Crystal  Symmetry  System  Functional  Remark  Result  measured
MgTaCu2  Fm-3m  -  LDA  -  heat of formation 0.1 eV atom⁻¹  -
SiSe2 (silicon(IV) selenide)  I4/mcm  -  SCAN  doubtful: it includes the strain energy of another functional's geometry  heat of formation -0.5 eV atom⁻¹  SiSe2 (Ibam): formation enthalpy = -180 kJ/mol (298 K, thermochemical tables)
SrRu2BGe2  P4/mmm  -  GGA-PBEsol  -  elastic modulus C33 195.2 GPa; elastic modulus C44 65.47 GPa; directionally averaged bare plasma frequency 3.724 eV; in-plane Drude plasma frequency 3.560 eV; Drude plasma frequency for light polarized along c 4.032 eV; direction-averaged ρλ 17.80 10⁻¹⁶ Ω m²  -
In3Ga2As2P3  R3m  -  HSE06  -  average volume per atom 25 Å^3/atom  -
CsScGeBr6  P312  at 2 GPa  AM05  -  calculated minimum vertical band gap 2.408 eV  -
HfZrMoN2  R3m  -  PET-OMAD-S (machine-learned potential)  -  heat of formation -1.3 eV atom⁻¹  -
Lu6As2PSb3  C2/m  -  GGA-PBEsol  -  mean distance d_avg of the 6 nearest atoms from the Lu site 2.889 angstrom  -
Ba2Cu3AgO4  C2/m  +2% uniaxial strain along [010], other dimensions held  GGA-PBEsol  without LO-TO splitting  highest phonon wavenumber at q = 0 (without LO–TO splitting) 619 cm-1  -
CdZnGe2Sb4  I-4  -  PET-OMat-S (machine-learned potential)  -  heat of formation 0.0 eV atom⁻¹  -
2H-tungsten(IV) selenide  -  at 1.5 GPa  PBEsol on HSE06 bands + SOC  -  hole mobility at 300 K averaged over x, y and z 555.6 cm²/Vs; 300 K ab-plane hole mobility μ_h 651.2 cm²/Vs; μ_h along c at 300 K 364.4 cm²/Vs  WSe2 (P63/mmc): hole mobility = 178 cm²/(V s) (4.3e+16 carriers per cm³, in the basal plane, 295 K, Hall mobility, van der Pauw Hall effect), hole mobility = 80 cm²/(V s) (1e+16 carriers per cm³, 295 K, Hall mobility, Hall coefficient and conductivity); WSe2 (P63/mmc) at ambient pressure: hole mobility = 80 cm²/(V s)
MgRhZn  Imma  -  GGA-PBEsol  -  bulk modulus 122 GPa  -
VNb6In  Pm-3  -  GGA-PBEsol  -  average volume per atom 17 Å^3/atom  -
CaAg2Se2  P-3m1  -  HSE06  -  calculated minimum vertical band gap 1.488 eV; hole eff. mass (directional harmonic avg.) 0.633 m_e  -
La2O3 (lanthanum sesquioxide)  Pbcn  -  HSE06  -  calculated minimum vertical band gap 5.423 eV  La2O3 (C-form, Ia-3): optical gap = 5.6 eV (film, onset of strong absorption, UV absorption edge)
Li2SnGeSe2S2  Fmm2  -  GGA-PBEsol  -  average volume per atom 21 Å^3/atom  -
rock-salt stannous telluride  -  +2% uniaxial strain along [110]  BLYP  -  calculated minimum vertical band gap 0.396 eV  unstrained SnTe (NaCl type, Fm-3m): band gap = 0.3 eV
MgCdSSe  R3m  -1.5% biaxial strain in the (0001) plane  GGA-PBEsol  -  softest optical mode frequency at q = 0 (negative if unstable) 51.88 cm-1; orientation-averaged phonon thermal conductivity at 300 K 7.653 W m-1 K-1; in-plane (⊥ c) lattice thermal conductivity at 300 K 8.216 W m-1 K-1; c-axis lattice thermal conductivity at 300 K 6.527 W m-1 K-1; average κ_L at 300 K (isotopically pure) 7.851 W m-1 K-1  -
In2Al2PBi3  P3m1  on the lattice of In2Al2PSb3  CAM-B3LYP  -  calculated energy band gap 1.7 eV  -
Nb2NiPt3  C2  -  GGA-PBEsol  -  polycrystalline longitudinal sound velocity 5.120 km s⁻¹; S-wave velocity of the polycrystalline material 2.647 km s⁻¹; elastic Debye temperature θ_D 358.5 K  -
K2TlPO4  I-42m  -  HSEsol  -  calculated minimum vertical band gap 4.829 eV; hole eff. mass (directional harmonic avg.) 1.371 m_e  -
SrMgZrPt2  I-4m2  -  GGA-PBEsol  -  in-plane ρ_0 × λ (⊥ c) 16.53 10⁻¹⁶ Ω m²; ρ_0 × λ (∥ c) 19.27 10⁻¹⁶ Ω m²; polycrystalline Poisson's ratio ν (Hill average) 0.369; polycrystalline longitudinal sound velocity 3.783 km s⁻¹; S-wave velocity of the polycrystalline material 1.722 km s⁻¹; elastic Debye temperature θ_D 205.8 K  -
LiAuMoSe4  I-4  -  r²SCAN+rVV10  doubtful: so small a gap may close between the k-points  calculated energy band gap 0.1 eV  -
NbPt3  Pm-3m  -  r²SCAN+SOC  -  average volume per atom 16 Å^3/atom  NbPt3 (P21/m): volume = 15.35 Å³/atom (diffraction)
Pd7Zn  Fm-3m  on the lattice of Au7Zn  MS0  -  DOS within ~0.2 eV of E_F 1.602 states/eV per atom  -